First-principles data

* NbO2 (space group Fm-3m, No. 225), at 6 GPa: LAK mean density of states in a window of roughly ±0.2 eV centred on EF 1.209 states/eV per atom, average vF 1.759 10⁵ m/s
* NbSTe (space group R3m, No. 160): LDA mean density of states in a window of roughly ±0.2 eV centred on EF 0.974 states/eV per atom, average vF 2.193 10⁵ m/s
* RbPbI2Br (space group P4/mmm), at 3 GPa: PET-OMAD-S (machine-learned potential) frequency of the lowest Γ-point optical mode (negative values denote imaginary frequencies) -34.07 1/cm
* GeSi6 (space group R3m, No. 160), +3% shear strain between [11-20] and [1-100]: PBE nearest-neighbor distance averaged over all atoms 2.368 Å, minimum first-shell coordination distance d_min of Ge 2.383 Å, maximum first-shell bond length around germanium 2.425 Å
* CaZn3O4 (space group R3m): PBEsol average volume per atom 13 Å3/atom
* ZnS (space group P6_3/mmc, No. 194): PET-OMat-S (machine-learned potential) total energy with respect to the P63mc structure (form 1) 343.6 meV/atom
* GeSb2STe3, sheet, +1.6% uniaxial strain along a shortest lattice vector: rVV10 (remark: doubtful) ionization energy 4.6 eV
* Fe12Pt3Pd (space group I4/mmm, No. 139), +1% uniaxial strain along [001]: PBEsol magnetic moment 2.0 μB per atom
* InSe (space group Fm-3m, No. 225), on the lattice of InTe: PBEsol nearest-neighbor distance averaged over all atoms 3.079 Å, average distance from the Se site to its 6 nearest neighbors 3.079 Å
* Na2TiO3 (space group Immm, No. 71): MACE-MPA-0 (machine-learned potential) K0 113 GPa
* TaPF (space group P3m1, No. 156), -1% uniaxial strain along [1-100]: LDA calculated band gap Eg 0.0 eV
* Li8VO6 (space group R-3, No. 148), +2% biaxial strain in the (0001) plane: SCAN magnetic moment 0.1 μB per atom
* TlLuTe2 (space group R-3m, No. 166), on the lattice of TlSbTe2: PBE K0 30 GPa
* ZrTiO4 (space group P2/c, No. 13), +1.2% biaxial strain in the (001) plane: rigid-ion Morse (force field) average volume per atom 13 Å3/atom
* ZrGe2SiO8 (space group Imm2, No. 44), at 4 GPa: LDA unit-cell parameter a 6.172 Å, unit-cell parameter b 6.343 Å, lattice constant c 5.851 Å, crystallographic density Dx 5.692 g/cc, nearest-neighbor distance averaged over all atoms 1.829 Å, average distance from the Zr site to its 6 nearest neighbors 2.026 Å
* NbW (space group Cmmm, No. 65): revPBE mean density of states in a window of roughly ±0.2 eV centred on EF 0.675 states/eV per atom
* Li2FeNi3O8 (space group R-3m, No. 166), +2.25% biaxial strain in the (0001) plane: LDA average volume per atom 9 Å3/atom
* HfLiTeSe (space group R3m, No. 160), at 8 GPa: revPBE mean density of states in a window of roughly ±0.2 eV centred on EF 0.374 states/eV per atom, average vF 5.575 10⁵ m/s
* Hg4SeTe3 (space group R3m, No. 160), -0.5% uniaxial strain along [0001]: PBE average lateral strain 0.142 %
* Ca2HfZrO6 (space group P4/mmm): r2SCAN electron band mass 0.53 m0
* La2PdCuSi4 (space group Amm2, No. 38): PBE (remark: doubtful: it includes the strain energy of another functional's geometry) enthalpy of formation -0.5 eV/atom
* Re2SSe2Te (space group P3m1, No. 156): PBE+D3(BJ) enthalpy of formation -0.1 eV/atom
* K2BiCPO7 (space group P2_1/m, No. 11): PET-MAD-S 1.6 (machine-learned potential) average volume per atom 17 Å3/atom
* vacancy-ordered double perovskite Cs2SnCl6 (space group Fm-3m, No. 225): HSE06@PBE calculated lowest direct bandgap 3.966 eV; vs lab value: band gap = 3.9 eV (vacancy-ordered double perovskite)
* 2H-SnS2 (space group P-3m1, No. 164), +3% biaxial strain in the (0001) plane, other dimensions held: PBE+D3(BJ) (remark: doubtful) static εr 16; vs lab value: unstrained SnS2 (P-3m1): static permittivity = 6.2 (along c)
* CsCl-type CsBr (space group Pm-3m): r2SCAN melting point 731.1 K; vs lab value: melting point = 640 °C (CsCl type, single crystal)
* hexagonal graphite (C), +3% biaxial strain in the (0001) plane: r²SCAN+rVV10 unit-cell parameter a 2.529 Å, lattice constant c 6.707 Å, crystallographic density Dx 2.147 g/cc, nearest-neighbor distance averaged over all atoms 1.460 Å, minimum first-shell coordination distance d_min of C 1.460 Å, maximum first-shell bond length around carbon 1.460 Å; vs lab value: unstrained C (graphite, P63/mmc): a = 2.461, c = 6.703 Å, density = 2.26 g/cm³ (298 K)
* Pb2LaTaO6 (space group Pmm2, No. 25), at 1.5 GPa: PBEsol electron band mass 0.39 m0
* BaPbHf2O6 (space group P4/mmm), +2.25% biaxial strain in the (110) plane, other dimensions held: PBEsol (remark: doubtful) electron band mass 0.84 m0
* CoNiSi4 (space group R-3m): PBE average volume per atom 13 Å3/atom
* GeReS2Se2 (space group P3m1, No. 156): RPBE mean density of states in a window of roughly ±0.2 eV centred on EF 0.547 states/eV per atom, electron spin polarization in an energy window around EF 62.49 %, largest atomic spin magnetic moment 0.658 Bohr magnetons
* Nb4VN5 (space group I4/mmm, No. 139), +3% biaxial strain in the (100) plane: PBEsol magnetic moment 0.1 μB per atom